First-principles data

## Sb₂Ti₂O₇ (#227)
GGA-PBEsol results
me*: 0.68 m_0

## CdIn2S4 (Fd-3m), on the lattice of MgIn2S4
GGA-PBE results
hole effective mass (harmonic mean over directions): 0.906 m_0
experiment: unstrained CdIn2S4 (Fd-3m): hole mass = 0.3 m_e

## cuprite (Cu₂O), (001) biaxial strain, ε = +2.4%
HSEsol results
calculated Eg (direct): 1.895 eV
experiment: unstrained Cu2O (cuprite, Pn-3m): band gap = 2.17 eV (single crystal, 1.2 K, optical absorption)

## Hf₃SiO₈ (#12)
GGA-PBE results
remark: doubtful
lattice constant a: 9.324 Å
unit cell dimension b: 6.257 Å
cell parameter along the c axis: 4.770 Å
mean Hf-site bond distance (CN = 6): 2.099 Å